DFT-HSE06 run on tetragonal gallium(III) nitride (#119), at a (001) biaxial strain of -2.4% finished: calculated largest energy gap near the Fermi level = 3.090 eV, calculated highest occupied to lowest unoccupied eigenvalue gap = 3.090 eV; vs experiment: unstrained GaN (hexagonal, P63mc): band gap 3.4 eV
HSE06@PBE run on tetragonal Ga2AlN3 (#119), neutral missing Al atom (v_Al), 30-atom supercell finished: calculated largest energy gap near the Fermi level = 1.873 eV, calculated highest occupied to lowest unoccupied eigenvalue gap = 1.020 eV, net spin magnetic moment per cell = 3 Bohr magnetons, largest on-site spin moment = 0.223 Bohr magnetons; vs experiment: Ga2AlN3 (alloy, P63mc): band gap 4.09 eV (film, photoluminescence peak)
mBJ run on tetragonal strontium fluoride (#139), neutral native Sr interstitial (Sr_i), 24-atom supercell at -2.25% (001) epitaxial strain finished: calculated largest energy gap near the Fermi level = 7.175 eV, calculated highest occupied to lowest unoccupied eigenvalue gap = 1.976 eV
DFT-PBEsol run on Li2TaNbO6 (R3), W substituting for Nb, 1 in 4 finished: calculated largest energy gap near the Fermi level = 3.621 eV, calculated highest occupied to lowest unoccupied eigenvalue gap = 0.117 eV
DFT (LDA) run on high-temperature clinoenstatite (MgSiO3) (C2/c), N substituting for O (3-fold site), 4.17% N finished: calculated largest energy gap near the Fermi level = 3.022 eV, calculated highest occupied to lowest unoccupied eigenvalue gap = 0.728 eV; vs experiment: undoped MgSiO3 (enstatite, Pbca): band gap 8.8 eV (300 K, normal-incidence specular reflectance)
HSE06+D3(BJ) run on trigonal Cu2InAlO4 (#164) finished: calculated largest energy gap near the Fermi level = 2.024 eV, calculated highest occupied to lowest unoccupied eigenvalue gap = 2.024 eV
DFT-PBE run on tetragonal Ba2ZrPbO6 (#123) finished: calculated largest energy gap near the Fermi level = 1.197 eV, calculated highest occupied to lowest unoccupied eigenvalue gap = 1.197 eV
r2SCAN+rVV10 run on tetragonal ScAlN2 (#123), neutral missing Sc atom (v_Sc), 64-atom supercell finished: calculated largest energy gap near the Fermi level = 1.196 eV, calculated highest occupied to lowest unoccupied eigenvalue gap = 0.000 eV
optB88-vdW run on ilmenite sodium bismuthate(V) (#148), substitutional Mg impurity at the Na site (Mg_Na), 1 out of 6 finished: calculated largest energy gap near the Fermi level = 0.453 eV, calculated highest occupied to lowest unoccupied eigenvalue gap = 0.000 eV; vs experiment: undoped NaBiO3 (R-3): band gap 2.62 eV
DFT-PBE run on monoclinic GeSn2N4 (#6), substitutional Al impurity at the Sn site (Al_Sn) (site 1 of 4), Al doping level: 12.5% finished: calculated largest energy gap near the Fermi level = 0.797 eV, calculated highest occupied to lowest unoccupied eigenvalue gap = 0.000 eV
PW91 run on tetragonal Rb2BrI (#123), substitutional S impurity at the I site (S_I), 1 out of 8 finished: calculated largest energy gap near the Fermi level = 3.499 eV, calculated highest occupied to lowest unoccupied eigenvalue gap = 0.000 eV
PBE0@PBE run on GaBAs2 (R3m), neutral As-on-Ga antisite, 28-atom cell finished: calculated largest energy gap near the Fermi level = 0.862 eV, calculated highest occupied to lowest unoccupied eigenvalue gap = 0.862 eV
HSE06@PBE run on MgCd5S3Te3 (Pm) finished: calculated largest energy gap near the Fermi level = 1.295 eV, calculated highest occupied to lowest unoccupied eigenvalue gap = 1.295 eV
HSE06@PBE run on trigonal Mo4S3Te5 (#156) finished: calculated largest energy gap near the Fermi level = 0.648 eV, calculated highest occupied to lowest unoccupied eigenvalue gap = 0.648 eV
HSE06@PBE run on CuPt-ordered Ga2PAs finished: calculated largest energy gap near the Fermi level = 1.797 eV, calculated highest occupied to lowest unoccupied eigenvalue gap = 1.797 eV; vs experiment: Ga2PAs (alloy, F-43m): band gap 2.0 eV (300 K)
DFT-r2SCAN run on rhombohedral MgZnO2 (#166), biaxially strained by +2.4% in the (0001) plane ({111} in cubic notation) finished: calculated largest energy gap near the Fermi level = 3.151 eV, calculated highest occupied to lowest unoccupied eigenvalue gap = 3.151 eV; vs experiment: Mg0.5Zn0.5O (alloy): band gap 4.5 eV (film, metastable solid solution)
HSE06@PBE run on SrS2 (I4/mcm) finished: calculated largest energy gap near the Fermi level = 2.369 eV, calculated highest occupied to lowest unoccupied eigenvalue gap = 2.369 eV; vs experiment: SrS2 (C2/c): band gap 2.47 eV (nanostructure, diffuse reflectance)
DFT-r2SCAN run on La4Ti5Te3O24 (P1) finished: calculated largest energy gap near the Fermi level = 1.964 eV, calculated highest occupied to lowest unoccupied eigenvalue gap = 1.964 eV
HSE06@PBE run on WMoSe4 (P-6m2) finished: calculated largest energy gap near the Fermi level = 1.246 eV, calculated highest occupied to lowest unoccupied eigenvalue gap = 1.246 eV; vs experiment: Mo0.5W0.5Se2 (monolayer, P63/mmc): optical gap 1.63 eV (monolayer, 12 K, photoluminescence)
PBE0@PBE run on monoclinic CDP (#11), neutral missing H atom (v_H) (1-fold site), 32-atom supercell finished: calculated largest energy gap near the Fermi level = 4.937 eV, calculated highest occupied to lowest unoccupied eigenvalue gap = 2.956 eV, net spin magnetic moment per cell = 1 Bohr magnetons, largest on-site spin moment = 0.339 Bohr magnetons
HSE06@PBE run on tetragonal potassium chloroplatinite (#123), substitutional Sb impurity at the Pt site (Sb_Pt), Sb doping level: 16.7% (remark: doubtful) finished: calculated largest energy gap near the Fermi level = 1.732 eV, calculated highest occupied to lowest unoccupied eigenvalue gap = 1.732 eV, net spin magnetic moment per cell = 1 Bohr magnetons, largest on-site spin moment = 0.305 Bohr magnetons
mBJ run on tetragonal Rb2Mg2SbBi (#99), neutral Sb-on-Bi antisite (Sb_Bi), 24-atom supercell finished: calculated largest energy gap near the Fermi level = 1.608 eV, calculated highest occupied to lowest unoccupied eigenvalue gap = 1.608 eV
DFT-HSE06 run on trigonal GaBN2 (#156) finished: calculated largest energy gap near the Fermi level = 4.796 eV, calculated highest occupied to lowest unoccupied eigenvalue gap = 4.796 eV
HSE06@PBE run on defect chalcopyrite zinc thiogallate finished: calculated largest energy gap near the Fermi level = 3.465 eV, calculated highest occupied to lowest unoccupied eigenvalue gap = 3.465 eV
DFT-r2SCAN run on rhombohedral YSc2InN4 (#166) finished: calculated largest energy gap near the Fermi level = 1.107 eV, calculated highest occupied to lowest unoccupied eigenvalue gap = 1.107 eV
DFT-HSE06 run on trigonal MgZnSSe (#156), neutral missing Zn atom (v_Zn), 36-atom supercell finished: calculated largest energy gap near the Fermi level = 2.619 eV, calculated highest occupied to lowest unoccupied eigenvalue gap = 0.411 eV
optB88-vdW run on corundum-type rhodium sesquioxide, substitutional N impurity at the O site (N_O), N doping level: 16.7% finished: calculated largest energy gap near the Fermi level = 0.443 eV, calculated highest occupied to lowest unoccupied eigenvalue gap = 0.000 eV; vs experiment: undoped Rh2O3 (Rh2O3-I, corundum, R-3c): optical gap 1.22 eV (indirect, weak transition near 830 nm, reflectance)
RPBE run on monoclinic SnSiO4 (#7), substitutional B impurity at the Si site (B_Si), 1 out of 4 finished: calculated largest energy gap near the Fermi level = 1.360 eV, calculated highest occupied to lowest unoccupied eigenvalue gap = 1.204 eV
PW91 run on ZrSnSe4, neutral missing Sn atom (v_Sn) in a sheet, 36-atom supercell finished: calculated largest energy gap near the Fermi level = 0.312 eV, calculated highest occupied to lowest unoccupied eigenvalue gap = 0.312 eV
HSEsol run on hexagonal InGaSe2 (#187), substitutional Cd impurity at the Ga site (Cd_Ga), 1 out of 8 finished: calculated largest energy gap near the Fermi level = 0.661 eV, calculated highest occupied to lowest unoccupied eigenvalue gap = 0.000 eV
DFT-PBE run on TaNbO5 (Pm), Zr substituting for Nb, 1 in 4 finished: calculated largest energy gap near the Fermi level = 2.020 eV, calculated highest occupied to lowest unoccupied eigenvalue gap = 0.000 eV
PBE0 run on tetragonal Ga2S2Te (#109), substitutional Sn impurity at the Ga site (Sn_Ga), 1 out of 12 (remark: doubtful) finished: calculated largest energy gap near the Fermi level = 1.449 eV